PET-MAD-S 1.6 (machine-learned potential) predicts that GaPb4 (I4/mmm) has an elastic constant C44 of 9.53 GPa.
rigid-ion Morse (force field) predicts that ordered Zr0.25Ti0.75O2 (Cm) (uniaxial strain ∥ [100]: +2%) has a volume of 12.3 Å³ per atom.
PBEsol predicts that CaCu5-type Co5Y has a net magnetic moment of 1.18 μB per atom. Measurements on Co5Y (P6/mmm) find a saturation moment per atom of 1.37 μB (CaCu5 type, 1.4 K).
PET-OMat-S (machine-learned potential) predicts that Cd2SeTe (P3m1) (remark: without LO-TO splitting) has a highest zone-center phonon frequency of 162 cm⁻¹.
GW (G₀W₀@PBE) gives TiGeO4 (F-43m) (at 6 GPa) a theoretical smallest direct gap of 7.094 eV.
PET-OMat-S (machine-learned potential) gives Ni3IrRu4 (Fmm2) a lowest optical phonon at the zone centre (negative if imaginary) of 102.9 cm⁻¹.
PBEsol predicts that a nanosheet of Sb2SeTe2 (+0.75% in-plane biaxial strain) has a mean distance to the nearest neighbour of 2.943 Å, a height between the outermost atoms of 7.169 Å, a shortest distance from Se to its first shell of neighbours of 2.809 Å and a longest distance from Se to its first shell of neighbours of 2.809 Å.
r2SCAN gives FeBiO3 (R3c) (remark: not the ground state) a net magnetic moment of 0.94 μB per atom. Measurements on FeBiO3 (perovskite) find a saturation moment per atom of 0.01 μB (in a saturating field, 5 K, weak ferromagnetism of canted antiferromagnet, epitaxial film, SQUID magnetometry).
PW91 predicts that wurtzite ZnO has a volume of 12.1 Å³ per atom. Experimentally, it has a volume of 11.80 Å³/atom (diffraction).
PBE+D3(BJ) gives SiSSe (P3m1) a bulk modulus of 45 GPa.
BLYP gives Ca2GeO4 (Pbam) a hole mass (harmonic mean over directions) of 1.984 m_e.
PBEsol predicts that AlLaO3 (Imma) (biaxially strained by -1% in the (001) plane) has an energy relative to the unstrained cell of 2.994 meV/atom and a mean in-plane stress, positive in tension of -4.455 GPa.